Simulation summary

Formula & Space group & Case & experiment & Method & Calculated band gap [eV] \\
\hline
Mn$_2$NiO$_3$ & P$\bar{3}$m1 & uniaxial [0001] strain of -2.4%, laterally clamped & - & GGA-PBE & 0.0 \\
2H-silver cobalt oxide & P6$_3$/mmc & - & - & LDA & 0.2 \\
γ-cuprous chloride & - & uniaxial [110] strain of +4.5%, laterally clamped & unstrained CuCl (F-43m): band gap 3.3 eV (at the zone centre) & GW (G₀W₀@PBE) & 1.4 \\
CdGa2O4 & R3m & - & CdGa2O4 (Fd-3m): band gap 3.5 eV (powder, diffuse reflectance) & GGA-PBEsol & 1.5 \\
Ti$_2$IrNiSi$_2$ & P2$_1$/m & uniaxial [001] strain of +1.5%, laterally clamped & - & GGA-PBE & 0.0 \\
Hf$_2$SnGeO$_8$ & Cm & - & - & PBE0 & 5.0 \\
Zn$_2$SSe & Cm & -0.5% equibiaxial strain in (100) & - & GGA-PBEsol & 1.6 \\
Nb$_4$CNS$_2$ & P$\bar{3}$m1 & under +3.6% shear between [1$\bar{1}$00] and [0001] & - & GGA-PBE & 0.0 \\
PdGeO2 & R-3m & +2.4% biaxial strain in the (0001) plane & - & PW91 & 0.0 \\
trigonal Se & P3121 & - & band gap 1.79 eV & optB86b-vdW & 0.9 \\
Sr$_2$CaO$_3$ & P$\bar{3}$m1 & +1.2% equibiaxial strain in (0001) & - & WC+SOC & 3.2 \\
wurtzite aluminum antimonide & P6$_3$mc & - & AlSb (F-43m): band gap 1.68 eV (27 K) & B3LYP & 2.2 \\
ScAl$_3$O$_6$ & R3 & - & - & GGA-PBEsol & 5.1 \\
PtNi$_3$SiGe$_3$ & Pm & -2.4% biaxial strain parallel to (001), zero out-of-plane strain & - & GGA-PBE & 0.0 \\
LiYS$_2$ & R$\bar{3}$m & - & - & HSE06@PBE & 3.0 \\
Co$_4$HfZrSi$_4$ & C2/m & under +1.8% shear between [001] and [010] & - & GGA-PBE & 0.0 \\